First-principles data

According to DD-RSH-CAM, Ca2OS in R-3m has a calculated VBM–CBM gap of 4.24 eV.
At the HSE level, Ag3Tl2BiO6 in C2/m (+1.6% biaxial strain in the (100) plane, other dimensions held) shows a calculated VBM–CBM gap of 2.00 eV.
At the mTASK level, AgAlS2 in R-3m shows a calculated minimum vertical band gap of 3.579 eV. Measurements on AgAlS2 (I-42d) find a band gap of 3.13 eV (single crystal, room-temperature gap).
According to SG4, Cu2ZnAsS4 in I-42m has a mean atomic volume of 18.8 A^3/atom.
According to GGA-PBEsol, Mn2AuC in C2/m has a total magnetic moment per atom of 1.16 μ_B/atom.
According to r²SCAN, LiAgGa2S4 in I-4 (remark: doubtful) has a m_h* (harmonic average over directions) of 1.794 m_0.
At the GGA-PBEsol level, HfScCu in P4/mmm (remark: without LO-TO splitting) shows a highest Γ-point phonon frequency of 197 cm⁻¹.
According to DFT-LDA, K2SnCd2Te4 in C2/m has an E_f of -0.59 eV/atom.
At the HSE level, LuSc3GaN5 in R3m shows a calculated minimum vertical band gap of 2.314 eV.
At the r²SCAN level, BaSrSn in P4/nmm shows an E_f of -0.75 eV/atom.
At the r²SCAN level, spinel Sc2MgSe4 shows an E_f of -1.84 eV/atom.
At the GGA-PBEsol level, KNa3C4N4 in Fmm2 shows a m_h* (harmonic average over directions) of 3.925 m_0 and a frequency of the highest optical mode at Γ in the computed cell of 2103 cm⁻¹.
At the HISS level, Sc3As2 in R-3m shows a mean atomic volume of 22.8 A^3/atom. Experimentally, Sc3As2 (Pnma) has a volume of 20.49 Å³/atom (diffraction).
According to MS0, Y2ZnIn in P4/mmm has a D(E) averaged from about 0.2 eV below to about 0.2 eV above E_F of 0.663 states/eV per atom and a mean Fermi velocity ⟨v_F⟩ of 3.651 10⁵ m/s.
At the DSH level, H2AsPZrO6 in P3m1 shows a calculated VBM–CBM gap of 8.38 eV.
At the HSE level, β-cristobalite SiO2 in I-42d (+3% biaxial strain in the (110) plane) shows a lowest optical phonon frequency at Γ (imaginary shown as negative) of 93.47 cm⁻¹.
According to RS-DDH, BaSiN2 in I-42d (+1.6% biaxial strain in the (110) plane) has a calculated VBM–CBM gap of 3.48 eV. As measured, unstrained BaSiN2 (Cmce) has a band gap of 4.1 eV (powder, diffuse reflectance).
At the LAK level, ScAuO2 in P63/mmc (+1% biaxial strain in the (0001) plane) shows a m_h* (harmonic average over directions) of 0.661 m_0.
At the GGA-PBEsol level, YZr2Pt3 in P4/mmm shows a mean atomic volume of 19.2 A^3/atom.
According to GGA-PBEsol, Ba2SiF8 in C2/m (remark: doubtful) has a m_h* (harmonic average over directions) of 2.604 m_0.
According to r2SCAN+D4, Fr2AgBiBr2Cl4 in I4/mmm has a mean atomic volume of 33.2 A^3/atom.
At the vdW-DF2 level, Ca2In2S5 in P-3m1 (-1.6% biaxial strain in the (0001) plane) (remark: without LO-TO splitting) shows a highest Γ-point phonon frequency of 378 cm⁻¹.
At the optB86b-vdW level, Al3BP3As in Pmm2 shows a calculated VBM–CBM gap of 0.71 eV.
At the r²SCAN level, SrMn2NAs in Cmcm shows a m_h* (harmonic average over directions) of 1.267 m_0, a shear modulus (VRH average) of 55.14 GPa, a Young's modulus (Voigt–Reuss–Hill average) of 131.2 GPa, a highest spin magnetic moment among all atomic sites of 3.434 Bohr magnetons and a ν (Hill average) of 0.190.